ordered VSe0.5S0.5 (space group Pmmn, no. 59), +1.6% biaxial strain in (010), no Poisson relaxation by PBE -> DOS near E_F (about ±0.2 eV) 0.898 states/eV per atom
B1 magnesium oxide by LDA -> atomic volume 9.0 Å³ per atom [lab value: volume = 9.34 Å³/atom (diffraction)]
HfPbGeSiO8 (space group P2) by mBJ (remark: doubtful) -> directionally averaged hole effective mass (harmonic mean) 1.728 m₀
spinel MgTi2O4, +1% biaxial strain parallel to (001) by PBEsol (remark: doubtful) -> E_strain 1.209 meV/atom, mean in-plane normal stress in the tension-positive convention 1.935 GPa